{"formula": "I-phase copper(I) tetrathiomolybdate", "xc": "HSE", "calculated band gap [eV]": 1.91}
{"formula": "AgAlSe2 (silver aluminum diselenide)", "sg": "P-4m2", "xc": "HSE", "calculated band gap [eV]": 1.85, "observed": "AgAlSe2 (I-42d): band gap = 2.55 eV"}
{"formula": "LaCu4PO", "sg": "P-3m1", "xc": "r2SCAN+rVV10", "calculated band gap [eV]": 0.00}
{"formula": "NbOBr2 (niobium oxide dibromide)", "sg": "C2", "xc": "HSE", "calculated band gap [eV]": 1.73}
{"formula": "Li3MoF6 (lithium molybdenum fluoride)", "sg": "P-3c1", "xc": "r2SCAN+U", "calculated band gap [eV]": 5.04}
{"formula": "Rb3Zn3H2F7", "sg": "Pmmm", "xc": "HSE", "calculated band gap [eV]": 3.85}
{"formula": "Tl2BaTe2 (thallium barium telluride)", "sg": "R-3m", "xc": "HSE", "calculated band gap [eV]": 1.78}
{"formula": "RbTlCl2 (rubidium thallium chloride)", "sg": "P4/mmm", "xc": "HSE", "calculated band gap [eV]": 4.42}
{"formula": "La3Os intermetallic", "sg": "Cmcm", "xc": "r²SCAN", "calculated band gap [eV]": 0.00}
{"formula": "CdCl (cadmium monochloride)", "sg": "Immm", "xc": "HSE", "calculated band gap [eV]": 2.60}
{"formula": "Sr(HF)2(HF2)F", "sg": "P1", "xc": "HSE", "calculated band gap [eV]": 9.53}
{"formula": "Sc2Ti3C5 (scandium titanium carbide)", "sg": "R-3m", "xc": "r²SCAN", "calculated band gap [eV]": 0.00}